WC-type ZrTe, +1.2% strain applied along the [11-20] axis by r²SCAN → a 3.809 Å, unit-cell parameter c 3.854 Å, ρ_calc 7.447 g/cm3, ⟨dNN⟩ 2.925 Å, d_min(Zr–first shell) 2.925 Å, maximum first-shell Zr–neighbour separation r_max 2.933 Å [measured: unstrained ZrTe (P-6m2): a = 3.763, c = 3.862 Å (diffraction)]
MnCr4Ir4 (Imm2) by MACE-MPA-0 (machine-learned potential) (remark: not the ground state) → incompressibility 179 GPa
Ni5CuSb2 (R-3m) by r²SCAN → atomic volume 12.8 Å^3/atom
Sr2NiO3I (P4/nmm) by r²SCAN → incompressibility 35 GPa
Hf3ZrO8 (R-3m), at 15 GPa by GGA-PBEsol → effective mass of electrons 0.90 m_0
Co2AlSi (Fm-3m), spins alternating (001) planes by HSEsol → magnetization M 0.00 μB per atom
C15H26O3S (P1), at 1.5 GPa by r2SCAN+D3(BJ) (remark: doubtful) → direction-averaged hole mass mh (harmonic mean) 6.347 m_0
Ca2Cu2Cr2TeS5 (Pm) by SCAN+rVV10 → maximum local spin moment 3.047 μ_B
Ti2RuRhCo2Al2 (P-4m2) by r²SCAN → magnetization M 0.12 μB per atom
HfMoPtS6 (P3m1) by HSEsol → calculated Eg 0.00 eV
Fe3Pt8 (C2/m) by AM05 → D(E) averaged from about 0.4 eV below to about 0.4 eV above EF 0.995 states/eV per atom, spin polarization around the Fermi energy -14.07 %, maximum local spin moment 3.132 μ_B
C34H28N4 (C2/m) by BEEF-vdW → atomic volume 10.8 Å^3/atom [measured: volume 10.25 Å³/atom (296 K, diffraction)]
ordered Cd0.625Hg0.375S (P3m1), P3m1 ordering, 38% unlike pairs by TPSSh → calculated Eg 1.14 eV
C14H8N2Se3 (Pca21), at 4 GPa by r2SCAN+D4 → calculated Eg 1.37 eV
FePdMn2N (P4/mmm) by PBEsol+DMFT → maximum long-time d-shell magnetic moment in the paramagnetic phase 3.218 μ_B, max. instantaneous d moment 3.458 μ_B
Co3Mn2Pd2Ni (P-4m2) by GGA-PBEsol → D(E) averaged from about 0.2 eV below to about 0.2 eV above EF 1.464 states/eV per atom, spin polarization around the Fermi energy -28.52 %, maximum local spin moment 3.132 μ_B